Simulation summary

| compound | space group | system | functional | remark | result | lab value |
|---|---|---|---|---|---|---|
| wurtzite boron phosphide | - | uniaxial strain ∥ [0001]: +3% | DFT-PBEsol | - | bulk modulus 152 GPa | unstrained BP (F-43m): bulk modulus 169 GPa |
| AlBN2 | P-4m2 | ε_biax = +2% in the (110) plane, all other strains zero | DFT (r2SCAN) | - | mean electron effective mass 0.40 m_e | - |
| NaZnSb | P4/nmm | +1% biaxial strain in the (001) plane | DFT (LDA) | - | calculated band gap 0.00 eV | - |
| half-Heusler MgPtSb | F-43m | - | DFT (LDA) | - | volume 20.1 Å³/atom | - |
| 3C-silicon carbide | - | applied [001]–[110] shear of +5.4% | DFT-PBEsol | without LO-TO splitting | highest zone-center phonon frequency 815 cm-1 | unstrained SiC (3C (zinc blende), F-43m): highest zone-centre phonon 797.5 cm⁻¹ (292 K, FTIR reflectance) |
| SrMgO2 | P4/mmm | - | PBEsol+D3(BJ) | - | volume 13.6 Å³/atom | - |
| cubic barium fluoride | - | ε_biax = -3% in the (111) plane | DFT-PBEsol | - | energy relative to the unstrained cell 12.19 meV/atom; mean in-plane stress, positive in tension -3.265 GPa | - |
| delta′-NbN | P63/mmc | at 8 GPa | DFT-PBEsol | - | density of states within about 0.2 eV of the Fermi level 0.195 states/eV per atom; mean Fermi velocity 4.896 10⁵ m/s; Drude plasma energy (mean over directions) 3.572 eV; Drude plasma energy (in the basal plane) 3.333 eV; Drude plasma energy (along c) 4.007 eV; resistivity times mean free path, ρλ (mean over directions) 20.23 10⁻¹⁶ Ω m² | NbN (Fm-3m): plasma energy 8.89 eV (film, Drude-Lorentz fit to a published dielectric function), plasma energy 9.15 eV (film, Drude-Lorentz fit to a published dielectric function) |
| bcc tantalum | - | ε_biax = +0.5% in the (001) plane | DFT-PBEsol | - | density of states within about 0.2 eV of the Fermi level 1.313 states/eV per atom; mean Fermi velocity 6.086 10⁵ m/s; Drude plasma energy (mean over directions) 9.044 eV; Drude plasma energy (in the basal plane) 9.004 eV; Drude plasma energy (along c) 9.123 eV; resistivity times mean free path, ρλ (mean over directions) 4.157 10⁻¹⁶ Ω m² | unstrained Ta (Im-3m): plasma energy 6.2 eV, plasma energy 7.2 eV (295 K, Drude fit) |
| GaAlN2 | P3m1 | - | RPBE | - | hole mass (harmonic mean over directions) 0.648 m_e | - |
| rock-salt LiBr | Fm-3m | - | DFT-PBEsol | - | shear modulus (Hill average) 19.13 GPa; Young's modulus (Hill average) 47.04 GPa; elastic constant C11 52.97 GPa; elastic constant C12 17.00 GPa; elastic constant C44 19.94 GPa; highest zone-centre vibration of the computed cell 205.9 cm⁻¹ | shear modulus 14.7 GPa (rock salt, 300 K, Hill average of single-crystal elastic constants, ultrasonic pulse), Young's modulus 37.67 GPa (NaCl structure, polycrystal, 298 K, Voigt-Reuss-Hill average of single-crystal constants, from single-crystal elastic constants), C11 39.4 GPa (single crystal, 298 K), C12 18.8 GPa (rock salt, single crystal), C44 19.1 GPa (single crystal, 298 K) |
| ZrMoNb2N4 | P-6m2 | - | DFT (r2SCAN) | - | elastic constant C33 603.6 GPa; elastic constant C44 139.0 GPa; Poisson's ratio (Hill average) 0.273; longitudinal speed of sound in a polycrystal 8.087 km/s; transverse speed of sound in a polycrystal 4.518 km/s; elastic Debye temperature 677.6 K | - |